Computed values

We ran DFT-PBEsol on Co3 Mn2 S2 (R-3m) (-1.5% biaxial strain in the (0001) plane) and found that its strain perpendicular to the (0001) plane is 1.024 %. When C3 Ge3 Pb1 Si5 (P3m1) is calculated with DFT-PBEsol, the average volume per atom is 15.5 Å^3/atom. When a two-dimensional crystal of MoTe2 (molybdenum(IV) telluride) (-2% uniaxial strain in its plane, at right angles to a shortest lattice vector) is calculated with DFT-PBE (remark: doubtful), the average DOS within approximately ±0.2 eV of the Fermi level is 0.160 states/eV per atom. We ran DFT-PBEsol on β-brass (CuZn) (Pm-3m) and found that its elastic tensor component C44 is 97.71 GPa and its Voigt-Reuss-Hill Poisson ratio ν_VRH is 0.371. Measurements on it find a C44 of 82.4 GPa (experiment) and a Poisson's ratio of 0.356 (298 K, adiabatic, Hill average of single-crystal elastic constants, ultrasonic). We ran r2SCAN+rVV10 on 1T-NbSe2 (P-3m1) (-0.5% biaxial strain in the (0001) plane) (remark: without LO-TO splitting) and found that its highest phonon wavenumber at q = 0 (without LO–TO splitting) is 312 cm^-1. When N2 Na1 Ta1 (R-3m) is calculated with DFT-PBE, the average volume per atom is 14.2 Å^3/atom. We ran DFT (LDA) on Al2 S2 Te1 (I41md) and found that its hole effective mass (harmonic mean over directions) is 1.569 mₑ. We ran DFT-PBEsol on Ba1 Ca1 O4 V1 (I4mm) (+3% biaxial strain in the (100) plane) (remark: doubtful) and found that its strain energy is 13.02 meV/atom. We ran DFT (r2SCAN) on HfSiO4 (P21/c) and found that its average volume per atom is 9.9 Å^3/atom. As measured, HfSiO4 (I41/amd) has a volume of 10.73 Å³/atom (diffraction). We ran DFT-PBEsol on Li3PS4 (I-42m) (at 5 GPa) and found that its density is 2.188 g/cm³, its average nearest-neighbor distance ⟨d_NN⟩ is 2.142 Å, its shortest bond length from P to its first coordination sphere is 2.035 Å, its first-shell P bond distance (max.) is 2.035 Å and its volume strain ε_V is -10.82 %. We ran PET-OMat-S (machine-learned potential) on a two-dimensional crystal of MoS2 (moly disulfide) (+1.2% biaxial strain in its plane) (remark: without LO-TO splitting) and found that its highest phonon wavenumber at q = 0 (without LO–TO splitting) is 455 cm^-1. When Co1 K1 Na1 O2 (Cccm) is calculated with PBE+U, the maximum atom-resolved spin moment is 2.580 μ_B.